DFT (PBEsol) predicts that CdZnSe2 (space group R3m) has an atomic volume of 25.2 Å^3/atom. DFT (PBE) gives Ti2PbCaO6 (space group I4mm, no. 107) an atomic volume of 13.4 Å^3/atom. rev-vdW-DF2 predicts that Nb4Se3Te5 (space group P3m1, no. 156) has an atomic volume of 25.1 Å^3/atom. SevenNet-l3i5 (machine-learned potential) predicts that TaScO4 (space group Cmc21, no. 36) has an atomic volume of 13.1 Å^3/atom. DFT (PBEsol) gives SnGeSi4O12 (space group C2, no. 5) an atomic volume of 13.6 Å^3/atom. DFT (PBEsol) gives HfCu3RbSe4 (space group P-43m, no. 215) an atomic volume of 26.5 Å^3/atom. In the lab, unstrained SiO2 (P3221) shows a volume of 13.03 Å³/atom (diffraction). DFT (PBE) gives SiO2 (space group I-4, no. 82) (-1.5% isotropic strain within the (110) plane) an atomic volume of 16.1 Å^3/atom. DFT (PBE) predicts that Sn2Mo (space group P6422, no. 181) has an atomic volume of 19.9 Å^3/atom. As measured, FeF2 (P42/mnm) has a volume of 12.17 Å³/atom (diffraction). DFT (PBE) predicts that rutile FeF2 (space group P42/mnm) (remark: not the ground state) has an atomic volume of 12.6 Å^3/atom. rVV10 gives Cd3Sn2MgO6 (space group P4mm) an atomic volume of 16.8 Å^3/atom. DFT (PBEsol) gives Nb2TaAsO10 (space group Pm, no. 6) (external pressure of 12 GPa) an atomic volume of 12.5 Å^3/atom. DFT (PBEsol) predicts that AlSc7N8 (space group C2/m, no. 12) (uniaxially strained by +0.5% along [010]) has an atomic volume of 10.9 Å^3/atom. SevenNet-l3i5 (machine-learned potential) gives Zn2MnLa (space group P4/mmm, no. 123) (-2.25% isotropic strain within the (001) plane) an atomic volume of 18.8 Å^3/atom. MACE-MPA-0 (machine-learned potential) predicts that Cr4CN3 (space group Cmmm, no. 65) has an atomic volume of 8.2 Å^3/atom. DFT (PBE) predicts that B2 FeSi has an atomic volume of 10.5 Å^3/atom. As measured, unstrained YOF (R-3m) has a volume of 13.10 Å³/atom (diffraction). DFT (PBEsol) predicts that rhombohedral YOF (+2.4% isotropic strain within the (0001) plane) has an atomic volume of 13.1 Å^3/atom. PBE+U predicts that CaNi3Ti4O12 (space group Im-3) has an atomic volume of 10.5 Å^3/atom. r2SCAN meta-GGA gives SnGeSi2O8 (space group C2) an atomic volume of 15.1 Å^3/atom. Measurements on MoN (P63mc) find a volume of 10.01 Å³/atom (diffraction). DFT-LDA gives WC-type MoN (space group P-6m2, no. 187) an atomic volume of 9.7 Å^3/atom. EAM (force field) gives Ni3PdCo2 (space group P3m1, no. 156) an atomic volume of 11.8 Å^3/atom. PET-OMat-S (machine-learned potential) gives Ga3AlN4 (space group P3m1) an atomic volume of 11.5 Å^3/atom. PET-MAD-S 1.6+D3(BJ) (machine-learned potential) predicts that 1T-SnS2 has an atomic volume of 22.9 Å^3/atom. r²SCAN+D3(BJ) gives Mo3TiS8 (space group P-6m2, no. 187) (-3% isotropic strain within the (0001) plane) an atomic volume of 17.2 Å^3/atom. PET-MAD-S 1.6 (machine-learned potential) gives Cd2ZnMg3S3Se3 (space group Cm, no. 8) (uniaxially strained by +3% along [010]) an atomic volume of 24.9 Å^3/atom.